First-principles data

Compound	Space group	Case	Theory	Remark	Result	measured
Mg3FeB8	Cmmm, no. 65	+1% (001) biaxial strain	PET-OMat-S (machine-learned potential)	-	cell volume per atom 9.1 Å³ per atom	-
LiPd2Sb	Fm-3m, no. 225	-	DFT (r2SCAN)	-	cell volume per atom 15.9 Å³ per atom	-
KLiTa2O6	R3	at 1.5 GPa	DFT (PBE)	doubtful	theoretical smallest valence-to-conduction band gap at the same k-point 2.802 eV	-
HfTi3N4	P4/mmm, no. 123	-1% (001) biaxial strain	SevenNet-0 (machine-learned potential)	-	energy relative to the unstrained structure 4.712 meV per atom; half-trace of the in-plane stress tensor (compression negative) -7.539 GPa	-
breithauptite (nickel antimonide)	P63/mmc, no. 194	-1% (0001) biaxial strain	DFT (PBEsol)	-	density of states within about 0.2 eV of the Fermi energy 0.471 states/eV per atom; mean magnitude of the group velocity on the Fermi surface 6.432 10⁵ m/s; energy relative to the unstrained structure 2.132 meV per atom; half-trace of the in-plane stress tensor (compression negative) -2.225 GPa	-
CaHfPd7Hg3	Pm, no. 6	-	DFT (PBE)	doubtful: it includes the strain energy of another functional's geometry	formation energy from the elements -0.35 eV per atom	-
InHgAsS3	Cc	-	DFT (r2SCAN)	-	theoretical smallest valence-to-conduction band gap at the same k-point 1.111 eV	-
SrCa2F6	I4/mmm	+2% biaxial strain in the (001) plane	r2SCAN+D3(BJ)	-	cell volume per atom 14.6 Å³ per atom	-
Ti3MoAl8	Imm2	-2% uniaxial strain along [100]	DFT (r2SCAN)	-	density of states within about 0.4 eV of the Fermi energy 0.501 states/eV per atom	-
Ta2MoWSi8	C222, no. 21	-	PW91	-	density of states within about 0.4 eV of the Fermi energy 0.372 states/eV per atom	-
body-centered cubic ruthenium	-	-	DFT (PBEsol)	-	density of states at the Fermi energy 1.951 states/eV per atom	-
K2WAgBr6	Fm-3m	at 4 GPa	vdW-DF-C09	-	density of states within about 0.2 eV of the Fermi energy 1.029 states/eV per atom	-
yttrium niobate (YNbO4)	Cmmm, no. 65	pressure: 2.5 GPa	PET-OMAD-S (machine-learned potential)	-	cell volume per atom 12.9 Å³ per atom	YNbO4 (C2/c) at ambient pressure: volume = 12.36 Å³/atom (diffraction)
CdCl2	R-3m	-	hybrid DFT (HSE06)	-	theoretical E_gap 4.84 eV	band gap = 6.4 eV (single crystal, near-normal-incidence reflectance)
InPS4	I-4, no. 82	-	RPBE	-	hole conductivity effective mass (directional harmonic mean) 0.975 mₑ	-
Zr2Nb3C2N3	I4mm, no. 107	-	PET-MAD-S 1.6 (machine-learned potential)	-	frequency of the lowest Γ-point optical mode (negative values denote imaginary frequencies) 89.66 cm⁻¹	-